formula & space group & case & lab value & theory & remark & result \\
\hline
ordered In$_{0.25}$Ga$_{0.25}$Al$_{0.5}$N & P$\bar{4}$2m & -1% (001) biaxial strain & - & r²SCAN & - & lattice constant a 4.512 Å; lattice constant c 4.609 Å; density 5.212 g/cm³; mean distance to the nearest neighbour 1.938 Å; shortest distance from In to its first shell of neighbours 2.109 Å; longest distance from In to its first shell of neighbours 2.109 Å \\
CaF2-type nickel disilicide & - & +1.2% (111) biaxial strain & unstrained NiSi2 (cubic, Fm-3m): density 4.83 g/cm³ (298 K); unstrained NiSi2 (fluorite, Fm-3m): a = 5.395 Å & r²SCAN & - & lattice constant a 5.414 Å; density 4.810 g/cm³; mean distance to the nearest neighbour 2.327 Å; shortest distance from Si to its first shell of neighbours 2.327 Å; longest distance from Si to its first shell of neighbours 2.350 Å; strain normal to the (111) plane -0.750 % \\
Ga4P3As & P3m1 & - & - & r²SCAN & - & lattice constant a 3.879 Å; lattice constant c 12.80 Å; density 4.447 g/cm³; mean distance to the nearest neighbour 2.375 Å \\
Ca$_4$Pt$_2$FeNiN$_2$ & I4/mmm & +0.8% (001) biaxial strain & - & r²SCAN & - & lattice constant a 7.069 Å; lattice constant c 7.117 Å; density 6.471 g/cm³; mean distance to the nearest neighbour 2.325 Å; shortest distance from N to its first shell of neighbours 1.777 Å; longest distance from N to its first shell of neighbours 1.781 Å \\
ZrNbV$_4$ & F$\bar{4}$3m & uniaxial strain ∥ [111]: -1% & - & r²SCAN & - & lattice constant a 7.227 Å; density 6.828 g/cm³; mean distance to the nearest neighbour 2.682 Å; shortest distance from V to its first shell of neighbours 2.535 Å; longest distance from V to its first shell of neighbours 2.572 Å; mean transverse strain 0.515 % \\
orthorhombic iron(II) disulfide & - & +0.75% (001) biaxial strain & FeS2 (marcasite, Pnnm): a = 4.447, b = 5.429, c = 3.385 Å (single crystal, 160 K, Pnnm setting, single-crystal X-ray diffraction, on the paper's own axes); unstrained FeS2 (marcasite, Pnnm): density 4.89 g/cm³ & r²SCAN & - & lattice constant a 4.461 Å; lattice constant b 5.442 Å; lattice constant c 3.369 Å; density 4.872 g/cm³; mean distance to the nearest neighbour 2.226 Å; shortest distance from S to its first shell of neighbours 2.217 Å \\
CsNaS & P63/mmc & - & - & GGA-PBEsol & - & lattice constant a 4.738 Å; lattice constant c 9.643 Å; density 3.329 g/cm³; mean distance to the nearest neighbour 3.039 Å \\
PtNi$_2$Si & I4/mcm & - & - & r²SCAN & - & lattice constant a 5.056 Å; lattice constant c 7.480 Å; density 11.83 g/cm³; mean distance to the nearest neighbour 2.361 Å \\
C$_2$ClNO & P$\bar{1}$ & at 1.5 gigapascals & - & r²SCAN+D3(BJ) & doubtful & lattice constant a 3.742 Å; change in volume -11.82 % \\
Sc$_2$S$_2$Se & Immm & uniaxial strain ∥ [001]: -1% & - & r²SCAN & - & lattice constant a 3.774 Å; lattice constant b 5.128 Å; lattice constant c 11.74 Å; density 3.405 g/cm³; mean distance to the nearest neighbour 2.591 Å; shortest distance from Sc to its first shell of neighbours 2.564 Å \\
NbMo$_2$W & P4/mmm & - & - & r²SCAN & - & lattice constant a 4.509 Å; lattice constant c 3.185 Å; density 12.02 g/cm³; mean distance to the nearest neighbour 2.760 Å; mean distance from W to its 8 nearest neighbours 2.760 Å; mean distance from Mo to its 8 nearest neighbours 2.760 Å \\
Si2CSn & Fmm2 & +1.5% biaxial strain in the (010) plane & - & r²SCAN & - & lattice constant a 3.733 Å; lattice constant b 8.883 Å; lattice constant c 9.205 Å; density 4.067 g/cm³; mean distance to the nearest neighbour 2.005 Å; shortest distance from Sn to its first shell of neighbours 2.251 Å \\